Simulation summary

Calculations on barium palladium oxide (BaPdO3) (C2/m) with LDA yield a calculated band gap of 1.4 eV.
Calculations on intermetallic BaPt2In2 (I4/mmm) with r²SCAN+SOC yield a density of states within about 0.2 eV of the Fermi level of 0.569 states/eV per atom.
Calculations on Si2SeO3 (C2) with GGA-PBEsol (remark: doubtful: the cell and its end members may not have kept one structure) yield an energy of mixing from SiO2 and SiSe2 in the I-42d structure of 92.24 meV/atom.
Calculations on intermetallic MgPt2Ni (Cmmm) ([010], [100] shear strain component = +6.75%) with AM05 yield a net moment of 0.0 μB/atom.
With r²SCAN, we obtain for intermetallic Ta2Mo (P4/mmm) a phonon-limited resistivity at 300 K of 12 μΩ cm.
Calculations on ScSeF (C2/m) (under biaxial strain of +0.75% in the (001) plane) with HSE06+D3 (remark: without LO-TO splitting) yield a top optical phonon of 381 cm-1.
Calculations on intermetallic TiNbRu3Al (Amm2) with MACE-MPA-0 (machine-learned potential) yield an energy of formation of -0.6 eV/atom.
With HSE, we obtain for SrAsH (P2_1/m) a lattice constant a of 4.376 Å, a lattice constant b of 4.786 Å, a lattice constant c of 6.474 Å, a density of 4.042 g/cm³, a mean distance to the nearest neighbour of 1.942 Å and a β of the conventional cell of 97.58 °.
With PBEsol+D3(BJ), we obtain for Al2BP3 (I-4m2) ([001], [110] shear strain component = +6.75%) an energy relative to the unstrained cell of 16.00 meV/atom and a shear stress of 4.520 GPa.
With r²SCAN, we obtain for MgLaNO (Pmc2_1) an energy of formation of -2.2 eV/atom.
With r²SCAN, we obtain for cerium dicarbide (I4/mmm) a density of states within about 0.2 eV of the Fermi level of 1.408 states/eV per atom and a mean Fermi velocity of 1.828 10⁵ m/s.
Calculations on B4PAsSb2 (R3m) with optB88-vdW yield a calculated smallest direct gap of 1.027 eV.
Calculations on ZrWN2 (P-6) with PET-MAD-S 1.6 (machine-learned potential) yield a volume of 12 Å³/atom.
With r²SCAN, we obtain for Ca2CuO3 (Immm) (+0.5% uniaxial strain along [001]) a volume of 12 Å³/atom. As measured, unstrained Ca2CuO3 (Immm) has a volume of 12.56 Å³/atom (diffraction).
With HSE, we obtain for AgSn2 (Fm-3m) (+0.8% biaxial strain in the (111) plane) a volume of 26 Å³/atom.
With HSE, we obtain for magnesium yttrium sulfide (MgY3S) (Pm-3m) a volume of 28 Å³/atom.